DFT results

crystal & method & remark & highest optical phonon frequency at Γ [1/cm] & experiment \\
\hline
EuGe2-type BaSi2 & SOGGA & without LO-TO splitting & 431 & BaSi2 (orthorhombic, Pnma): highest zone-centre phonon 486 cm⁻¹ (film, Raman microscopy) \\